Calculated properties

Formula & Symmetry & System & Method & Remark & Result & experiment \\
\hline
Ni$_3$Ag & No. 12 & - & DFT-HSE06 & doubtful: the cell isn't fully relaxed & atomic volume 13.0 Å^3/atom & - \\
K$_2$CaCdSb$_2$ & No. 115 & -1.2% uniaxial strain along [100] & DD-r2SCANH & - & theoretical energy gap 1.65 eV & - \\
CrB$_2$ & No. 166 & - & DFT-r2SCAN & without LO-TO splitting & highest optical phonon frequency at Γ 1050 cm-1 & - \\
half-Heusler ZrIrSb & - & - & WC & - & atomic volume 20.9 Å^3/atom & - \\
monoclinic MgMn3SeSTe2 & Pm & - & HLE17 & not the ground state; doubtful & electron effective mass 5.55 m_0 & - \\
WTiSe$_3$Te & No. 156 & - & rVV10 & - & atomic volume 23.2 Å^3/atom & - \\
Co$_4$Ti$_3$Mn & No. 229 & - & DFT-r2SCAN & without LO-TO splitting & highest optical phonon frequency at Γ 313 cm-1 & - \\
Ga$_6$P$_2$As$_3$Sb & No. 115 & +3% biaxial strain in the (001) plane & DFT-HSE06 & - & theoretical minimum direct energy gap 1.048 eV; energy difference ΔE with respect to the unstrained lattice 15.14 meV per atom; mean in-plane stress (negative in compression) 3.394 GPa & - \\
LaAl & No. 221 & - & HSEsol & - & theoretical energy gap 0.00 eV & LaAl (Cmcm): band gap 0 eV (a metal, no gap) \\
In$_2$Al$_2$P$_3$As & No. 115 & +3% uniaxial strain along [110], other dimensions held & PET-MAD-S 1.6 (machine-learned potential) & - & energy difference ΔE with respect to the unstrained lattice 6.839 meV per atom; σ (uniaxial, tension positive) 3.051 GPa & - \\
Na$_2$PbSb$_2$ & No. 72 & - & DFT-r2SCAN & - & min. optical phonon freq. at Γ (imag. as negative) -32.70 cm-1 & - \\
Y$_3$Ag$_2$ & No. 65 & - & r2SCAN+SOC & - & atomic volume 26.7 Å^3/atom & - \\